With ωB97X, we obtain for BaAs2Bi (C2/m) a calculated Eg^dir of 4.560 eV. Calculations on BiIn2SbTe6 (Pm) with hybrid DFT (HSE06) yield a calculated Eg^dir of 0.637 eV. With hybrid DFT (HSE06), we obtain for CsCu2RhCl6 (R-3) (external pressure of 6 GPa) a calculated Eg^dir of 2.266 eV. With MVS, we obtain for zinc-blende MgSe (F-43m) (+2.4% biaxial strain in the (111) plane) a calculated Eg^dir of 3.700 eV. In experiments on unstrained MgSe (zincblende, F-43m), the band gap is 4.0 eV. With CAM-B3LYP, we obtain for ordered Pb2ZnS1.5Se1.5 (P3m1) a calculated Eg^dir of 4.358 eV. Calculations on Na2SrSiO4 (I-42m) with DFT (LDA) yield a calculated Eg^dir of 4.263 eV. With BEEF-vdW, we obtain for SrGaAs (P3m1) a calculated Eg^dir of 0.871 eV. With DFT (LDA), we obtain for LiF (I4/mmm) a calculated Eg^dir of 7.125 eV. In experiments on LiF (Fm-3m), the band gap is 14.2 eV.